Simulation summary

With hybrid DFT (HSE06), we obtain for Al4GeIr5 (P4/mmm) ([110] axis strained uniaxially by +2%) a density of states within about 0.2 eV of the Fermi level of 0.198 states/eV per atom, an energy relative to the unstrained cell of 4.967 meV/atom and a uniaxial stress, positive in tension of 5.766 GPa.

Calculations on Au4Li (I4/mmm) with DFT (r2SCAN) yield a density of states within about 0.2 eV of the Fermi level of 0.271 states/eV per atom, a Drude plasma energy (mean over directions) of 8.061 eV, a Drude plasma energy (in the basal plane) of 8.926 eV, a Drude plasma energy (along c) of 5.964 eV, a resistivity times mean free path, ρλ (mean over directions) of 10.02 10⁻¹⁶ Ω m² and a resistivity times mean free path, ρλ (in the basal plane) of 8.459 10⁻¹⁶ Ω m².

With DFT (r2SCAN), we obtain for TaPt (P4/nmm) (-3% biaxial strain in the (100) plane) a density of states within about 0.2 eV of the Fermi level of 0.477 states/eV per atom, a mean Fermi velocity of 5.537 10⁵ m/s, an energy relative to the unstrained cell of 23.75 meV/atom and a mean in-plane stress, positive in tension of -7.364 GPa.

In the lab, unstrained Co4GaY (alloy, P6/mmm) shows an ordered moment of 1.6 μB (for Co, 2 K, powder neutron diffraction). Calculations on Co4GaY (F-43m) (-3% uniaxial deformation along [001], cell otherwise fixed) with SCAN yield a density of states within about 0.2 eV of the Fermi level of 0.936 states/eV per atom, a spin polarisation near the Fermi level of -46.64 % and a largest spin moment on one atom of 1.647 μB.

Calculations on HfRuRh2B (P4/mmm) with LDA+SOC yield a density of states within about 0.2 eV of the Fermi level of 0.585 states/eV per atom.

With r²SCAN+SOC, we obtain for Mo7Ta (P4/mmm) a density of states within about 0.2 eV of the Fermi level of 0.482 states/eV per atom.

Calculations on Au2P2Se3S (P1) with BEEF-vdW yield a density of states within about 0.2 eV of the Fermi level of 0.176 states/eV per atom.

Calculations on MoS3 (molybdenum trisulfide) (Imma) (ε_biax = +2% in the (001) plane, all other strains zero) with r²SCAN+SOC yield a density of states within about 0.2 eV of the Fermi level of 0.652 states/eV per atom, an energy relative to the unstrained cell of 11.89 meV/atom and a mean in-plane stress, positive in tension of 4.800 GPa.